LAK gives GeCSn6 (Cm) (remark: doubtful: it includes the strain energy of another functional's geometry) an energy of formation of 0.5 eV/atom.
DFT-r2SCAN gives ordered Mg0.5Zn0.5S0.75Se0.25 (No. 1) (ordered, space group P1, 67% unlike pairs) an energy of formation of -1.3 eV/atom.
DFT-PBE gives BiSbO2Se2 (Cmmm) an energy of formation of -0.5 eV/atom.
DFT-PBEsol predicts that Ta3Nb3C2B4 (P-3m1) has an energy of formation of -0.6 eV/atom.
DFT-PBEsol gives Mn2CoPtNi12 (No. 139) a density of 10.11 g/cm³, a mean distance to the nearest neighbour of 2.464 Å, a lattice constant a of 4.981 Å, a lattice constant c of 14.14 Å and a mean distance from the Pt site to its 12 nearest neighbours of 2.513 Å.
optB88-vdW gives WC-type molybdenum mononitride (remark: doubtful: it includes the strain energy of another functional's geometry) an energy of formation of -0.5 eV/atom. When MoN (phase not stated) is measured, the formation enthalpy is -17 kcal/mol, or -0.369 eV/atom.
PET-OMAD-S (machine-learned potential) predicts that ZrCo6Ge6 (No. 191) ([0001]–[1-100] shear strain: +6.75%) has an energy relative to the unstrained cell of 14.24 meV/atom and a shear stress of 5.273 GPa.
PBE+D3(BJ) gives cadmium monosulfide (No. 187) an energy of formation of -0.4 eV/atom. Experiment gives CdS (hexagonal, P63mc) a formation enthalpy of -161.9 kJ/mol.
SevenNet-0 (machine-learned potential) predicts that Zr10SiAsSb6 (P-31m) (+2% uniaxial strain along [0001], other dimensions held) has an energy relative to the unstrained cell of 3.002 meV/atom and a uniaxial stress, positive in tension of 2.176 GPa.
DFT-r2SCAN gives Ti3Cr2N5 (No. 12) (+1.6% isotropic strain within the (010) plane) a net moment of 0.4 μB/atom.
DFT-PBE gives wolframite nickel tungsten oxide (FM spin arrangement) a calculated band gap of 0.6 eV. When NiWO4 (wolframite, P2/c) is measured, the band gap is 2.97 eV.
vdW-DF-cx gives NbMoN2 (P63/mmc) (remark: doubtful: it includes the strain energy of another functional's geometry) an energy of formation of -1.2 eV/atom.
DFT-PBE gives zinc-blende ZnSe a bulk modulus of 57 GPa. Experimentally, it has a bulk modulus of 59.5 GPa.
DFT-r2SCAN predicts that thallium calcium bromide (No. 221) (at the lattice parameters of CsCaBr3) has a calculated smallest direct gap of 4.121 eV.
DFT (LDA) predicts that Bi2Te2Se (No. 166) (-3% isotropic strain within the (0001) plane) has a lowest optical phonon at the zone centre (negative if imaginary) of 43.24 cm⁻¹.
SevenNet-0 (machine-learned potential) predicts that Sr2TiNbO6 (No. 123) (+1% isotropic strain within the (001) plane) has a volume of 13 Å³/atom.
DFT-PBE predicts that CdZn5O6 (No. 8) (+2% [100] uniaxial strain, lateral dimensions fixed) has a mean distance to the nearest neighbour of 2.026 Å, a shortest distance from O to its first shell of neighbours of 1.985 Å and a longest distance from O to its first shell of neighbours of 2.223 Å.
DFT-r2SCAN predicts that a 2D form of MoTe4Br (uniaxially strained in-plane by -1%, normal to a shortest lattice vector) (remark: without LO-TO splitting) has a top optical phonon of 279 cm-1.
DFT-PBE predicts that ordered Hf0.25Zr0.75O2 (No. 25) ([100]–[010] shear strain: +4.5%) has a mean distance to the nearest neighbour of 2.072 Å, a shortest distance from Zr to its first shell of neighbours of 2.073 Å and a longest distance from Zr to its first shell of neighbours of 2.080 Å.
DFT-PBEsol gives A15 Mo3Ge (No. 223) (at the lattice parameters of Mo3Si) a density of states within about 0.2 eV of the Fermi level of 0.512 states/eV per atom.
DFT-r2SCAN predicts that β-quartz silicon(IV) oxide has a lattice constant a of 5.059 Å, a lattice constant c of 5.541 Å, a density of 2.437 g/cm³ and a mean distance to the nearest neighbour of 1.608 Å. As measured, SiO2 (P6422) has a = 4.997, c = 5.455 Å (β-quartz, high-temperature phase) and a density of 2.533 g/cm³ (β-quartz).
revPBE+D3 gives a 2D form of CaZnCl4 (in-plane strain: +1.5%, biaxial) an ionization energy of 7.8 eV.
DFT-PBE gives Ni2CuAl2 (No. 156) (remark: doubtful: it includes the strain energy of another functional's geometry) an energy of formation of -0.4 eV/atom.
DFT-r2SCAN gives Zr2TiGeO8 (No. 8) (-1.2% isotropic strain within the (010) plane) a lattice constant a of 11.61 Å, a lattice constant b of 3.914 Å, a lattice constant c of 7.307 Å, a density of 4.615 g/cm³, a mean distance to the nearest neighbour of 1.878 Å and a shortest distance from Zr to its first shell of neighbours of 1.951 Å.
DFT-r2SCAN predicts that In2AlP2As (No. 156) has a density of 4.405 g/cm³, a mean distance to the nearest neighbour of 2.477 Å, a lattice constant a of 4.114 Å, a lattice constant c of 10.12 Å and a mean distance from the Al site to its 4 nearest neighbours of 2.442 Å.
AM05 gives zinc thioindate (No. 82) a calculated smallest direct gap of 1.618 eV. Experimentally, ZnIn2S4 (P63mc) has a band gap of 2.46 eV (powder, diffuse reflectance).
PBE+D3(BJ) predicts that ordered Na0.5Li0.5Cl (No. 166) has an energy of formation of -2.0 eV/atom.
DFT-r2SCAN predicts that rhombohedral BaTiO3 (R3m) has a calculated band gap of 3.1 eV. Measurements on BaTiO3 (P4mm) find a band gap of 3.3 eV (n-type).
DFT-PBE predicts that LaCeCu2Sn2 (P-3m1) (+1.5% biaxial strain in the (11-20) plane) has a strain normal to the (11-20) plane of -0.952 %.
DFT (LDA) gives rock-salt hafnium(III) nitride a bulk modulus of 310 GPa. When it is measured, the bulk modulus is 306 GPa (rock salt).
DFT-PBE gives Mn2PI (No. 187) (remark: not the ground state) a net moment of 1.9 μB/atom.
DFT-PBE predicts that ordered MnGa0.5Al0.5 (No. 47) (antiferromagnetic order between adjacent (010) planes) has a density of 6.419 g/cm³ and a mean distance to the nearest neighbour of 2.618 Å.